Comparing methods with experiment: lattice constant c

BaAuBi (P63/mmc): calculated: r2SCAN meta-GGA 9.427 Å; DFT (PBE) 9.508 Å; DFT (PBEsol) 9.209 Å | measured: 9.241 Å (diffraction)
Ba2YFe3O8 (P4/mmm): calculated: r2SCAN meta-GGA 11.92 Å; PBE+U 11.98 Å | measured: 11.825 Å (295 K, neutron powder diffraction)
CaGaN (P4/nmm): calculated: DFT (PBE) 7.549 Å; DFT (PBEsol) 7.464 Å; r2SCAN meta-GGA 7.505 Å | measured: 7.558 Å (Z phase, filled θ-CuTi type)
SiO2 (P3121): calculated: DFT-LDA 5.382 Å | measured: 5.404 Å (quartz (low, below 573 C)); 5.397 Å (α-quartz, single crystal)
BaIr2As2 (I4/mmm): calculated: r2SCAN meta-GGA 12.99 Å | measured: 12.787 Å (polycrystal, 295 K, powder X-ray diffraction)
Pd3Tl2Se2 (R-3m): calculated: r2SCAN meta-GGA 15.09 Å | measured: 14.781 Å (diffraction)
K2SrTa2O7 (I4/mmm): calculated: r2SCAN meta-GGA 21.77 Å; HSE06 hybrid DFT 21.86 Å; DFT (PBEsol) 21.72 Å | measured: 21.785 Å (powder X-ray diffraction); 21.706 Å (Ruddlesden-Popper type)
Al8C3N4 (R-3m): calculated: r2SCAN meta-GGA 55.36 Å; DFT (PBEsol) 55.46 Å | measured: 55.08 Å (21R); 55.07 Å (diffraction)
Lu2BiO2 (I4/mmm): calculated: r2SCAN meta-GGA 13.22 Å | measured: 13.059 Å (ThCr2Si2 type, polycrystal, near-ideal composition, nominal Lu2O1.6Bi1.4, powder XRD Rietveld)
β-TiBr3 (P63/mcm): calculated: PBE+D3(BJ) 5.886 Å; r2SCAN+D3(BJ) 5.902 Å | measured: 6.095 Å (powder)
chalcopyrite NaPN2: calculated: DFT (PBEsol) 7.011 Å; r2SCAN meta-GGA 6.983 Å | measured: 6.976 Å (quoted from Landskron et al.)
ZrCo3B2 (P6/mmm): calculated: r2SCAN meta-GGA 3.007 Å; DFT (PBEsol) 3 Å; DFT (PBE) 3.037 Å | measured: 3.043 Å (diffraction)
L10 NiZn (P4/mmm): calculated: DFT (PBE) 3.282 Å | measured: 3.178 Å (tetragonally distorted CsCl type); 3.22 Å (β1, tetragonal AuCu type); 3.19 Å (β1, CuAu (L1_0) type, at 50 at.% Ni, X-ray diffraction)
α-MoB2 (P6/mmm): calculated: DFT (PBE) 3.328 Å; r2SCAN meta-GGA 3.325 Å; DFT (PBEsol) 3.281 Å | measured: 3.11 Å (C32); 3.173 Å (diffraction)
RuIn3 (P42/mnm): calculated: DFT (PBE) 7.361 Å; HSE06 hybrid DFT 7.267 Å; DFT-LDA 7.172 Å | measured: 7.247 Å (diffraction); 7.236 Å (powder X-ray diffraction)
4H-PbI2 (P63mc): calculated: r2SCAN+D3(BJ) 14.2 Å; rev-vdW-DF2 14.11 Å; rVV10 13.98 Å | measured: 13.958 Å (Cd(OH)Cl type (C27))